Calculated properties

When Ca2SnO4 (Pbam) (-1.5% biaxial strain in the (010) plane) is calculated with LAK, the cell volume per atom is 13 Å³/atom. Experiment gives unstrained Ca2SnO4 (Pbam) a volume of 13.02 Å³/atom (diffraction).
We ran HISS on tetragonal Sc5Cu4Al (P4/mmm) (+4.5% uniaxial strain along [100]) and found that its calculated VBM–CBM gap is 0.0 eV.
We ran MS0 on CuSbF6 (P3m1) and found that its D(E) averaged from about 0.4 eV below to about 0.4 eV above EF is 0.161 states/eV per atom, its spin polarization near the Fermi level is -94.36 % and its largest single-site spin moment (m_max) is 0.756 μB.
We ran r²SCAN on trigonal Pt2Al3 (P-3m1) (-2.4% uniaxial strain along [0001]) and found that its lowest ω_opt(Γ) (< 0 if imaginary) is 115.0 cm⁻¹.
When orthorhombic Fe3Pd3Mn2 (Pmmm) (+1.6% biaxial strain in the (001) plane) is calculated with r²SCAN (remark: not the ground state; doubtful), the strain energy Es is 4.372 meV per atom.
When SiO2 (P21/c) (-0.75% biaxial strain in the (100) plane) is calculated with GGA-PBEsol (remark: without LO-TO splitting), the highest optical phonon frequency at Γ is 1238 cm⁻¹. In experiments on unstrained SiO2 (P42/mnm), the highest zone-centre phonon is 966.2 cm⁻¹ (Raman).
We ran GGA-PBEsol on tetragonal Mn2RuZnC (P4/mmm) (remark: not the ground state) and found that its crystallographic density Dx is 8.369 g/cm³, its average nearest-neighbor distance is 2.072 Å, its length of lattice vector a is 3.794 Å, its unit-cell parameter c is 3.974 Å and its average distance from the Ru site to its 2 nearest neighbors is 1.987 Å.
When wolframite-type nickel molybdate (+0.8% uniaxial strain along [010]) is calculated with PBEsol+DMFT, the largest local d moment surviving at long times in the paramagnet is 1.839 μB and the maximum instantaneous local moment of a d shell is 1.889 μB.
When cubic Ti3GaC (Pm-3m) is calculated with DFT-LDA, the heat of formation is -0.7 eV per atom.
When Ni2In-type barium fluoride is calculated with GGA-PBEsol, the electron effective mass m* is 0.59 m_0.
When tetragonal Hf3VCo4 (P4/mmm) (+2% biaxial strain in the (001) plane) is calculated with PBEsol+DMFT, the calculated VBM–CBM gap is 0.0 eV.
When Y3C2 (R-3m) is calculated with SevenNet-0 (machine-learned potential), the cell volume per atom is 21 Å³/atom.